First-principles data

GeSi$_{2}$ (P3m1) / DFT (LDA) / mean atomic volume 20.2 Å^3/atom
HfZrTi$_{4}$N$_{6}$ (C2/m) / MACE-MPA-0 (machine-learned potential) / mean atomic volume 10.5 Å^3/atom
AlGa3As4 (Pm-3m) / PET-MAD-S 1.6 (machine-learned potential) / mean atomic volume 18.7 Å^3/atom
ThPd (Pnma) / DFT-PBEsol / mean atomic volume 23.5 Å^3/atom; vs expt.: volume 24.25 Å³/atom (diffraction)